CdCl2-type NiCl<sub>2</sub>, -1% isotropic strain within the (0001) plane by r²SCAN+rVV10 -> maximum local spin moment 1.558 Bohr magnetons, energy relative to the unstrained structure 1.916 meV per atom, mean in-plane normal stress in the tension-positive convention -1.351 GPa; vs measured: unstrained NiCl2 (R-3m): ordered moment 2.11 μB (for Ni)
TiTaO4 in Pnc2 by PET-OMat-S (machine-learned potential) -> K<sub>0</sub> 202 GPa
NiMo in P-6m2, hexagonal by WC -> lowest zone-center optical phonon frequency (negative if imaginary) 163.9 cm⁻¹
Hf<sub>2</sub>CN in R-3m, rhombohedral by PBE -> electronic density of states near the Fermi level (within about 0.2 eV) 0.226 states/eV per atom, mean carrier speed at the Fermi energy 8.952 10⁵ m/s